Simulation summary

compound  symmetry  experiment  method  calculated minimum direct band gap [eV]
SnS$_{2}$  P2$_{1}$/c  SnS2 (P-3m1): smallest direct gap = 2.88 eV (optical measurement)  HSE06  3.130